Calculated properties

crystal, symmetry, case, functional, result, experiment
hexagonal Bi3La5, "P63/mcm, No. 193", -, GGA-PBE, unit-cell parameter a 9.734 Å; c lattice constant 6.750 Å; volumetric mass density 7.925 g/cm3; ⟨dNN⟩ 3.316 Å, -
cubic Ge12HoNi4, "Im-3, No. 204", -, GGA-PBE, unit-cell parameter a 8.385 Å, -
MnRuCo2Pb2, P-3m1, -, GGA-PBE, unit-cell parameter a 4.410 Å; c lattice constant 5.677 Å; volumetric mass density 11.95 g/cm3; ⟨dNN⟩ 2.676 Å; min. Pb–1NN distance 2.634 Å; first-shell Pb bond distance (max.) 3.049 Å, -
hexagonal Ru3Si2Y, "P6/mmm, No. 191", -0.5% biaxial strain in the (11-20) plane, GGA-PBEsol, unit-cell parameter a 5.476 Å; c lattice constant 3.595 Å; volumetric mass density 7.934 g/cm3; ⟨dNN⟩ 2.521 Å; min. Y–1NN distance 3.150 Å; first-shell Y bond distance (max.) 3.595 Å, -
Mn2Cu3, I4/mmm, -, GGA-PBEsol, unit-cell parameter a 2.998 Å; c lattice constant 13.66 Å; volumetric mass density 8.128 g/cm3; ⟨dNN⟩ 2.511 Å; min. Mn–1NN distance 2.516 Å; first-shell Mn bond distance (max.) 2.998 Å, -
HfS2, -, freestanding sheet, GGA-PBEsol, unit-cell parameter a 3.591 Å; ⟨dNN⟩ 2.527 Å; thickness between the outermost atoms 2.889 Å, -
tetragonal Hf2O10Zr3, "I4/mmm, No. 139", -, GGA-PBEsol, unit-cell parameter a 3.569 Å; c lattice constant 25.24 Å; volumetric mass density 8.164 g/cm3; ⟨dNN⟩ 2.182 Å; min. Zr–1NN distance 2.190 Å; first-shell Zr bond distance (max.) 2.192 Å, -
hexagonal MoN2Ti, "P-6, No. 174", +0.8% biaxial strain in the (0001) plane, r²SCAN, unit-cell parameter a 5.118 Å; c lattice constant 5.641 Å; volumetric mass density 6.689 g/cm3; ⟨dNN⟩ 2.017 Å; min. Ti–1NN distance 1.962 Å; first-shell Ti bond distance (max.) 2.134 Å, -
SrVBi2, I4/mmm, -1.5% biaxial strain in the (001) plane, GGA-PBEsol, unit-cell parameter a 4.478 Å; c lattice constant 22.80 Å; volumetric mass density 8.087 g/cm3; ⟨dNN⟩ 3.055 Å; min. Bi–1NN distance 2.805 Å; first-shell Bi bond distance (max.) 3.477 Å, -
orthorhombic Dy11Hg9V4, "Cmmm, No. 65", -, GGA-PBE, unit-cell parameter a 14.73 Å; cell parameter along the b axis 21.47 Å; c lattice constant 3.742 Å, -
paraelectric ISSb, "Pnma, No. 62", +2.4% uniaxial strain along [010], r²SCAN+D3(BJ), unit-cell parameter a 8.608 Å; cell parameter along the b axis 4.179 Å; c lattice constant 10.13 Å; volumetric mass density 5.115 g/cm3; ⟨dNN⟩ 2.684 Å; min. S–1NN distance 2.470 Å, "ISSb (Pnma): a = 8.49, b = 4.16, c = 10.1 Å (diffraction, on the paper's own axes); unstrained ISSb (Pnma): density 5.33 g/cm³ (308 K, X-ray)"
calcite BLuO3, "R-3c, No. 167", -, GGA-PBEsol, unit-cell parameter a 4.915 Å; c lattice constant 16.08 Å; volumetric mass density 6.922 g/cm3; ⟨dNN⟩ 1.552 Å, "a = 4.914, c = 16.21 Å (powder diffraction); BLuO3 (phase not stated): density 6.9 g/cm³"
SrCaZrTiO6, P-42c, +2% uniaxial strain along [001], LDA, unit-cell parameter a 5.432 Å; c lattice constant 8.206 Å; volumetric mass density 4.975 g/cm3; ⟨dNN⟩ 2.076 Å; min. O–1NN distance 1.922 Å; first-shell O bond distance (max.) 2.054 Å, -
Cs2Ge2Cl3Br3, Cm, -, GGA-PBEsol, unit-cell parameter a 7.665 Å; cell parameter along the b axis 7.645 Å; c lattice constant 10.90 Å; volumetric mass density 3.937 g/cm3; ⟨dNN⟩ 2.750 Å; β (conventional cell) 90.39 °, -
tetragonal LiO6SbZr2, "P4/mmm, No. 123", -, GGA-PBE, unit-cell parameter a 4.104 Å; c lattice constant 8.310 Å; volumetric mass density 4.831 g/cm3; ⟨dNN⟩ 2.221 Å, -
ThCr2Si2-type As2BaFe2, -, -, GGA-PBEsol, unit-cell parameter a 3.909 Å; c lattice constant 12.34 Å; volumetric mass density 7.028 g/cm3; ⟨dNN⟩ 2.502 Å; min. As–1NN distance 2.291 Å; first-shell As bond distance (max.) 2.291 Å, "a = 3.957, c = 12.969 Å (tetragonal, 175 K)"
monoclinic B4CoFe2Ni, "Pm, No. 6", +1% biaxial strain in the (001) plane, GGA-PBE, unit-cell parameter a 4.013 Å; cell parameter along the b axis 3.014 Å; c lattice constant 5.255 Å; volumetric mass density 7.123 g/cm3; ⟨dNN⟩ 1.966 Å; min. Fe–1NN distance 2.099 Å, -
trigonal MoReS2Te2, "P3m1, No. 156", -4.5% biaxial strain in the (0001) plane, PBE+D3(BJ), unit-cell parameter a 3.136 Å; c lattice constant 13.27 Å; volumetric mass density 8.841 g/cm3; ⟨dNN⟩ 2.492 Å; min. S–1NN distance 2.346 Å; first-shell S bond distance (max.) 2.376 Å, -
tetragonal HfN4VZr2, "P4mm, No. 99", -1% biaxial strain in the (001) plane, GGA-PBE, unit-cell parameter a 3.160 Å; c lattice constant 9.010 Å; volumetric mass density 8.637 g/cm3; ⟨dNN⟩ 2.174 Å; min. Zr–1NN distance 2.159 Å; first-shell Zr bond distance (max.) 2.401 Å, -
S4SnZr, -, freestanding sheet, r²SCAN, unit-cell parameter a 3.669 Å; cell parameter along the b axis 6.441 Å; ⟨dNN⟩ 2.560 Å; thickness between the outermost atoms 2.906 Å; min. S–1NN distance 2.558 Å; first-shell S bond distance (max.) 2.624 Å, -
tetragonal ErGe2Ni9, "I41/amd, No. 141", -, GGA-PBE, unit-cell parameter a 9.853 Å; c lattice constant 6.246 Å, -
cubic Co7Gd9In14, "Fm-3m, No. 225", -, PBE+U, unit-cell parameter a 13.95 Å, -
Ga3Al3N5As, Cm, -1% biaxial strain in the (001) plane, GGA-PBE, unit-cell parameter a 12.20 Å; cell parameter along the b axis 3.265 Å; c lattice constant 7.935 Å; volumetric mass density 4.746 g/cm3; ⟨dNN⟩ 1.979 Å; min. Ga–1NN distance 1.958 Å, -
hexagonal Mo2SSe3, "P-6m2, No. 187", -1% biaxial strain in the (0001) plane, PBE+D3(BJ), unit-cell parameter a 3.212 Å; c lattice constant 25.23 Å; volumetric mass density 6.790 g/cm3; ⟨dNN⟩ 2.480 Å; min. Mo–1NN distance 2.405 Å; first-shell Mo bond distance (max.) 2.523 Å, -